(021)-oriented ZrHf2O surface in Cc by r2SCAN (remark: on the Hf2ZrO side of (021), with the saddle 3.45 eV below the gas) → barrier to splitting gaseous N2 in r2SCAN 0.00 eV
(10-10)-oriented zinc telluride surface in P6422 by r2SCAN+rVV10 → surface energy 0.41 J/m² [measured: ZnTe (F-43m): surface energy 0.56 J/m² ((110) face, fracture energy, fracture experiments)]
Cu2MgZrSe4 in I-42m by r2SCAN+rVV10 → shear modulus 13 GPa, Young's modulus 37 GPa
CaAsI in P21/m by r2SCAN → shear modulus 15 GPa, Young's modulus 35 GPa
Sn16In31WS16 in P2 by r2SCAN+rVV10 → bulk modulus 43 GPa
(110)-oriented Heusler InZrNi2 surface in Fm-3m by r2SCAN (remark: on (110), with the saddle 0.40 eV below the gas) → barrier to splitting gaseous NH3 in r2SCAN 0.00 eV
In5Lu6SbO18 in Cm by r2SCANh → theoretical least direct gap 2.38 eV, theoretical band gap with spin-orbit coupling 2.06 eV, density 8.28 g/cm³, energy above competing phases 81 meV/atom
Be4Pd5Ta in P4/mmm by r2SCAN → net magnetic moment 0.00 μB per atom
Dy2MgSi2 in P4/mbm by r2SCAN → bulk modulus 83 GPa
rhombohedral Ti2CuS4 by r2SCAN → volume 17.6 Å³ per atom [measured: volume 17.72 Å³/atom (293 K, diffraction)]
HgAg2GeTe3Se in Cm by HSE06 → theoretical band gap 0.52 eV
(100)-oriented InSc3O surface in Pm-3m by RPBE → adsorption energy of N by RPBE -3.20 eV
CdNi2TeO6 in R3, neutral O vacancy by r2SCAN → change of the net moment by a vacancy 0.00 μB
rubidium lead trichloride in Pnma by r2SCAN+rVV10 → net magnetic moment 0.00 μB per atom
chalcopyrite CuBS2 by HSE06 → bulk modulus in HSE06 118 GPa, shear modulus in HSE06 66 GPa, Young's modulus in HSE06 166 GPa
alpha2-GaTi3 by r2SCAN → formation energy -0.35 eV per atom
Ni3Sn in P63/mmc by PBEsol → net magnetic moment 0.00 μB per atom
Ir2GaGe2 in P-3m1, (01-12) surface by r2SCAN → surface energy 1.11 J/m²
ScLaTeO6 in P-31c by r2SCAN → shear modulus 56 GPa, Young's modulus 147 GPa
cesium aluminate in Fd-3m by r2SCAN+rVV10 → density-of-states mass of the electrons 0.35 mₑ, density-of-states mass of the holes 10.14 mₑ, electrons' least distance to the next band, among the states near their edge 0.98 eV, electron mass in the lightest direction 0.36 mₑ, electron mass in the heaviest direction 0.36 mₑ, distance from the electrons' edge to the other spin's 0.00 eV
K5AuAs2 in P63/mmc, neutral Au vacancy by r2SCAN+rVV10 → change of the net moment by a vacancy 1 μB
PbZrO4 in P2/c, neutral Zr vacancy by r2SCAN → change of the net moment by a vacancy 2 μB
La6Sn3N2 in I4/mmm by r2SCAN → volume 30.0 Å³ per atom
(100)-oriented PbZr3C surface in Pm-3m, slab: large by r2SCAN → adsorption energy of O by r2SCAN -3.701 eV